intermetallic Ca3Pb (space group Pm-3m, cubic), +2% biaxial strain in the (110) plane
functional: r2SCAN
average volume per atom: 33.3 Å^3/atom

platinum sulfide (PtS2) (space group P-3m1, trigonal)
functional: PBE+D3(BJ)
average volume per atom: 17.2 Å^3/atom
measured: volume 18.26 Å³/atom (diffraction)